Ni2AuGa (space group P4/mmm, tetragonal) by OFR2 => enthalpy of formation -0.2 eV per atom
Sr3LaO4 (space group C2/m, monoclinic) by MACE-MPA-0 (machine-learned potential) => enthalpy of formation -2.9 eV per atom
Lu2O2Te (space group P-3m1, trigonal), keeping the Lu2O2Se lattice by TM => computed E_gap 0.5 eV
In2Al2PSb3 (space group P3m1, trigonal) by PBEsol => lowest optical phonon frequency at Γ (imaginary shown as negative) 30.41 cm-1
Cd2SnGeP4 (space group I-4), +1.2% biaxial strain in the (100) plane by r2SCAN => lowest optical phonon frequency at Γ (imaginary shown as negative) 62.65 cm-1
AgCu (space group Amm2, orthorhombic) by LDA (remark: doubtful: it includes the strain energy of another functional's geometry) => enthalpy of formation 0.4 eV per atom
Mg2CdHgSe4 (space group Pm, monoclinic), (100) plane strained biaxially by +0.5% by HSE06 => computed lowest direct bandgap 1.743 eV
Ga (space group R-3m) by LDA => average volume per atom 21 Å³/atom [measured: Ga (Cmcm): volume 18.68 Å³/atom (257 K, diffraction)]
PdZn2 (space group P-3m1, trigonal) by r2SCAN => lattice constant a 2.826 Å, cell length c 6.266 Å, density 9.086 g/cm^3, average nearest-neighbor distance 2.619 Å
tetradymite (Bi2Te2S) (space group R-3m, rhombohedral) by vdW-DF2 => computed E_gap 0.4 eV [measured: band gap 0.22 eV (polycrystal, from the Seebeck coefficient against temperature)]
PbCdSnTe3 (space group P3m1) by WC (remark: doubtful: it includes the strain energy of another functional's geometry) => enthalpy of formation -0.3 eV per atom
CsNa2SbSe4 (space group I-42m, tetragonal) by SOGGA11 => average electron effective mass 1.45 m₀
ordered In0.8Ga0.2P (space group R3m, rhombohedral) by PBEsol => enthalpy of formation -0.2 eV per atom
HP1-silicon disulfide (space group P2_1/c, monoclinic), uniaxial strain ∥ [010]: +0.8% by LDA => average volume per atom 22 Å³/atom [measured: unstrained SiS2 (I-42d): volume 21.34 Å³/atom (diffraction)]
tungsten semicarbide (space group Pnnm, orthorhombic) by r2SCAN => density 16.91 g/cm^3, average nearest-neighbor distance 2.112 Å, lattice constant a 4.683 Å, b 5.273 Å, cell length c 3.021 Å, average nearest-neighbor distance at the 3-coordinate W site 2.115 Å [measured: W2C (hexagonal): density 17.15 g/cm³ (X-ray)]
KLaO2 (space group R-3m, rhombohedral), external pressure of 2.5 GPa by r2SCAN => computed lowest direct bandgap 4.200 eV